rev-vdW-DF2 predicts that a substitutional Ga impurity at the Ge site in wurtzite-derived magnesium germanium nitride (1 out of 8) (remark: doubtful: the moment doesn't fit the electron count, so bands are partly filled on this k-mesh) has a net spin moment of the cell of 0.820 μB and a largest spin moment on one atom of 0.125 μB.
HSE12s predicts that In substituting for Ge in post-perovskite MgGeO3 (Cmcm) (16.7% In) (remark: doubtful: differences from other cells or methods may come from unequal k-meshes, smearings or other settings) has a computed widest gap near the Fermi level of 3.411 eV and a computed gap between filled and empty levels of 0.361 eV. As measured, undoped MgGeO3 (Pbca) has an optical gap of 5.68 eV (polycrystal, 295 K, diffuse reflectance).
HSE predicts that the (100) surface of InAlS2 (C2) (5.0 Å film) has an electron affinity of 2.59 eV.
r²SCAN+D3(BJ) gives zinc-blende ZnTe a computed widest gap near the Fermi level of 1.883 eV and a computed gap between filled and empty levels of 1.883 eV. In the lab, ZnTe (F-43m) shows a band gap of 2.26 eV.
GGA-PBEsol predicts that Mo3O16WZr2 (P1) has a volume of 12.9 Å³/atom.
BEEF-vdW gives a free-standing 2D crystal of C2F3Sc4 (P-3m1) (1 ML) a computed band gap of 0.00 eV.
HSE12s gives a (0001) slab of Cu3Mg3Y (thickness ≈ 9 Å, indices referred to the ordered cell) a computed band gap of 0.00 eV.
GGA-PBEsol gives a substitutional As impurity at the N site in BN2Zr4 (P21/m) (1 out of 8) (remark: doubtful: it relaxed to a cell whose proportions differ from the given one's by over 8%) a substitution energy of 3.54 eV.
rMS-RPBEl gives RbAlO2 (I-42d) a computed smallest direct gap of 4.648 eV.
r²SCAN+rVV10 gives a substitutional Hf impurity at the vanadium site (next to 8 V) in RhV8 (I4/mmm) (1 out of 24) a density of states within about 0.4 eV of the Fermi level of 1.077 states/eV per atom.
GGA-PBEsol gives the (11-20) face of Al2As3Ga (P3m1) (4.0 Å slab) an electron affinity of 3.79 eV.
mBEEF gives a (010) slab of RuTa (approximately 10 Å thick, with Co on the outermost Ru sites) (remark: doubtful) a work function of 5.02 eV.
r²SCAN+D4 predicts that the (1 1 0) face of BrILi2 (I-42d) (10.7 Å slab) (remark: doubtful: it includes the strain energy of another functional's geometry) has a surface energy of 0.21 J/m2.
rVV10 predicts that Hf2ZrPdNiCuAl3 (Pm) has a density of states within about 0.4 eV of the Fermi level of 0.605 states/eV per atom.
r²SCAN predicts that Fe5Ir (Cmmm) has a density of states within about 0.2 eV of the Fermi level of 0.518 states/eV per atom, a spin polarisation near the Fermi level of -41.48 % and a largest spin moment on one atom of 2.913 μB.
LDA+U gives a neutral O-site vacancy (site 2 of 5) in FH4MnO5P (P-1) (24-site supercell) a net spin moment of the cell of 10 μB and a largest spin moment on one atom of 4.669 μB.
TM predicts that the (0 0 1) face of CuS4Se4Zr4 (F-43m) (15.6 Å slab) has a work function of 4.57 eV.
r²SCAN gives Pd8Ga6SnGe (R3) a density of 9.885 g/cm³, a mean distance to the nearest neighbour of 2.567 Å, a lattice constant a of 7.012 Å, a lattice constant c of 17.29 Å, a mean distance from Ge to its 13 nearest neighbours of 2.845 Å and a mean distance from Sn to its 13 nearest neighbours of 2.895 Å.
r²SCAN+SOC predicts that In5GaP2Sb4 (P1) has a density of states within about 0.4 eV of the Fermi level of 0.037 states/eV per atom.
r²SCAN gives IrMgRhTi (F-43m) a lattice constant a of 6.149 Å.
rev-vdW-DF2 predicts that a free-standing 2D crystal of Hf2S6Ti (P-31m) (2-layer slab) has an electron affinity of 5.71 eV.
GGA-PBEsol predicts that a neutral La-site vacancy in InLa2Pd2 (P4/mbm) (30-atom host supercell, chemical potentials taken from the elemental phases) has a formation energy of 3.51 eV.
HISS gives the (0 0 1) face of inverse perovskite Ba3OSi (14.8 Å slab) a computed band gap of 0.46 eV. Measurements on bulk Ba3OSi (orthorhombic inverse perovskite, Pnma) find a band gap of 0.62 eV (ceramic, 300 K, diffuse reflectance).
HSE predicts that Al2BaO7Sb2 (R32) has a lattice constant a of 5.459 Å, a lattice constant c of 24.17 Å, a density of 4.366 g/cm³, a mean distance to the nearest neighbour of 1.872 Å and a mean distance from Al to its 4 nearest neighbours of 1.755 Å.
GGA-PBEsol predicts that In6Rh (P4/mmm) has a formation energy of -0.10 eV/atom.
sX-LDA gives the (1 1 0) face of CdMgSSe (Pmn21) (10.8 Å slab) an ionization energy of 6.70 eV.
PET-MAD-S 1.6 (machine-learned potential) predicts that barium hexafluorohafnate (BaHfF6) (Cmme) has a volume of 14.8 Å³/atom.
HSE gives Hf2IrO8Ti (Cmm2) (remark: doubtful) a computed band gap of 1.10 eV.
PBEsol+DMFT predicts that the (10-10) face of Ag2S6TeV3 (P-62m) (9.4 Å slab) has a largest lasting moment of a d shell in the paramagnet of 0.532 μB, a largest instantaneous moment of a d shell of 1.839 μB and a mass enhancement of the quasiparticles of 1.493.
GGA-PBEsol predicts that GeO12Si3Zn4 (R3) has a static dielectric constant of 21.2.
HISS predicts that the (1 0 0) face of dicobalt boride (Co2B) (I4/mcm) (7.4 Å slab) (remark: doubtful) has a work function of 3.48 eV.
GGA-PBEsol predicts that Mo substituting for Fe (site 4 of 5) in Fe7Pt3Ni2 (P2/m) (1 in 14) has a substitution energy of -0.04 eV.